Task: estimate the HSE06+D3 result for ZrTe3O8 (space group Ia-3).
Answer: E_form -1.7 eV per atom

Q: What does B3LYP give for C15 ZrCo2 (space group Fd-3m)?
A: The E_form is -0.2 eV per atom.
Measurements on it find a formation enthalpy of -107 kJ/mol (298 K, direct synthesis calorimetry).

Task: estimate the PBE0 result for bismite (bismuth(III) oxide).
Answer: unit-cell edge length a 5.830 angstrom, b 8.409 angstrom, length of lattice vector c 7.548 angstrom and interaxial angle β 113.11 °
Experimentally, Bi2O3 (P21/c) has a = 5.849, b = 8.166, c = 7.51 Å (monoclinic alpha, P21/c setting, on the paper's own axes).

Q: What does PBE give for uranium trialuminide (UAl3) (space group Pm-3m)?
A: The spin moment at the U site is 2.04 Bohr magnetons.

Task: estimate the PBE result for terbium orthophosphate (TbPO4) (space group I41/amd).
Answer: incompressibility 134 GPa

Q: What does r²SCAN give for cubic zinc sulphide?
A: The longitudinal sound speed is 5.53 km s⁻¹, the transverse sound velocity is 2.94 km s⁻¹ and the Debye temperature is 359 K.
Experiment gives it a longitudinal speed of sound of 5.398 km/s (295 K, Voigt-Reuss-Hill average of measured elastic constants), a transverse speed of sound of 2.56 km/s (sphalerite) and a Debye temperature of 339 K (calorimetric, low-temperature heat capacity).

Q: What does LDA give for WOCl4 (space group I4) (remark: without LO-TO splitting)?
A: The highest Γ-point phonon frequency is 757 cm⁻¹.

Q: What does LAK give for FeB-type hafnium monosilicide?
A: The cell volume per atom is 17 Å^3/atom.
When it is measured, the volume is 16.97 Å³/atom (diffraction).